DFT results

- HfNbIr4B4 [P1]: DFT-r2SCAN shear elastic modulus 120.4 GPa, tensile modulus 317 GPa
- TaReSi [Ima2]: DFT-r2SCAN shear elastic modulus 123.5 GPa, tensile modulus 322 GPa
- orthorhombic Au-In-Sn compound Au$_{3}$In$_{2}$Sn$_{4}$ [Imm2]: DFT-r2SCAN shear elastic modulus 13.1 GPa, tensile modulus 37.2 GPa
- tetragonal YB$_{2}$C$_{2}$ [P4/mbm]: DFT-r2SCAN shear elastic modulus 131 GPa, tensile modulus 318 GPa; vs measured: shear modulus = 87 GPa (polycrystal), Young's modulus = 207 GPa (polycrystal)
- trigonal LaAl$_{2}$Si$_{2}$ (lanthanum aluminum silicide) [P$\bar{3}$m1]: DFT-r2SCAN shear elastic modulus 43 GPa, tensile modulus 109 GPa
- tetragonal YCuAs$_{2}$ (yttrium copper arsenide) [P4/nmm]: DFT-r2SCAN shear elastic modulus 45 GPa, tensile modulus 117 GPa
- rhombohedral EuVN$_{2}$ (europium vanadium nitride) [R$\bar{3}$m]: DFT-PBE shear elastic modulus 118 GPa, tensile modulus 293 GPa
- orthorhombic HoRuGe (holmium ruthenium germanide) [Pnma]: DFT-PBE shear elastic modulus 47 GPa, tensile modulus 127 GPa
- monoclinic TiClF$_{3}$ [C2/m]: r2SCAN+rVV10 shear elastic modulus 19 GPa, tensile modulus 47 GPa
- orthorhombic VCr$_{2}$Si$_{6}$ (vanadium chromium silicide) [Immm]: DFT-PBE shear elastic modulus 148 GPa, tensile modulus 351 GPa
- monoclinic Be$_{2}$RbCN$_{3}$ [C2/c]: r2SCAN+rVV10 shear elastic modulus 41 GPa, tensile modulus 103 GPa
- trigonal Ag$_{3}$O (silver oxide) [P$\bar{3}$1m]: DFT-PBE shear elastic modulus 27 GPa, tensile modulus 75 GPa